{"compound": "FePtNi₂", "space_group": "#25", "method": "MACE-MPA-0 (machine-learned potential)", "remark": "without LO-TO splitting", "highest optical phonon frequency at Γ [cm^-1]": 249}
{"compound": "In2Ga3As5", "space_group": "I-4m2", "system": "+2.25% uniaxial strain along [110]", "method": "LDA", "remark": "without LO-TO splitting", "highest optical phonon frequency at Γ [cm^-1]": 264, "experiment": "unstrained In0.4Ga0.6As (alloy, F-43m): highest zone-centre phonon = 260 cm⁻¹ (far-infrared reflectivity)"}
{"compound": "Cd₈SSe₄Te₃", "space_group": "#156", "method": "Stillinger-Weber (force field)", "remark": "without LO-TO splitting", "highest optical phonon frequency at Γ [cm^-1]": 344}
{"compound": "InSe", "system": "nanosheet, +1% equibiaxial in-plane strain", "method": "PET-OMat-S (machine-learned potential)", "remark": "without LO-TO splitting", "highest optical phonon frequency at Γ [cm^-1]": 211}